KVP2O7 (P21/c): theory against experiment

Volume. Measurements give 13.21 Å³/atom (diffraction). Calculations give 13.29 Å³/atom with r2SCAN+U.